SCAN run on pyrochlore Y2Ti2O7 (space group Fd-3m) finished: G_iso = 112 GPa, isotropic modulus of elasticity E = 284 GPa, isotropic transverse contraction ratio = 0.268, second-order elastic constant C11 = 363 GPa, second-order elastic constant C12 = 124 GPa, second-order elastic constant C13 = 124 GPa; vs expt.: C11 = 329.5 GPa (single crystal, resonant ultrasound spectroscopy)
B3LYP run on Zn2In2S5 (space group R3m), on the r2SCAN+rVV10 structure finished: calculated direct band gap = 1.11 eV; vs expt.: band gap = 2.62 eV (IIIa, 300 K, direct, E perpendicular to c, reflection)
r²SCAN run on ZrS3 (space group P2_1/m) (remark: the highest polar mode's) finished: TO(Γ) frequency = 538 1/cm
LDA run on CsCl-type RuAl finished: G_iso = 119 GPa, isotropic modulus of elasticity E = 304 GPa, isotropic transverse contraction ratio = 0.283, second-order elastic constant C11 = 359 GPa, second-order elastic constant C12 = 171 GPa, second-order elastic constant C13 = 171 GPa; vs expt.: shear modulus = 106 GPa (polycrystal, experimental column of Table 8), Young's modulus = 267 GPa, Poisson's ratio = 0.28 (polycrystal, experimental column of Table 8)
optB86b-vdW run on wakefieldite (CeVO4) finished: net magnetic moment μ = 0.17 μ_B/atom
r²SCAN+D4 run on CsLu7Se11 (space group Cmce) finished: mean atomic volume = 28.2 Å³ per atom; vs expt.: volume = 28.19 Å³/atom (293 K, diffraction)
optB86b-vdW run on ThOSe (space group P4/nmm) finished: mean atomic volume = 19.0 Å³ per atom; vs expt.: volume = 18.88 Å³/atom (100 K, diffraction)
BLYP run on orthorhombic KClO4 finished: a-axis lattice constant = 9.186 Å, lattice parameter b = 5.934 Å, length of lattice vector c = 7.540 Å; vs expt.: a = 8.82 Å (oP24, on the paper's own axes)
vdW-DF3-opt2 run on LuCd4O(BO3)3 (space group Cm) finished: E_f = -2.16 eV per atom
B3LYP run on EuRu4Sb12 (space group Im-3) finished: Eu spin moment = 6.97 Bohr magnetons
r²SCAN run on tetragonal CsAuI3 perovskite finished: cohesive energy E_coh = 2.41 eV per atom
vdW-DF2 run on MnPS3 (space group C2/m) finished: a-axis lattice constant = 6.226 Å, lattice parameter b = 10.786 Å, length of lattice vector c = 7.009 Å, lattice parameter β = 107.13 degrees; vs expt.: a = 6.077, b = 10.55, c = 6.805 Å (monoclinic layered, powder XRD, on the paper's own axes)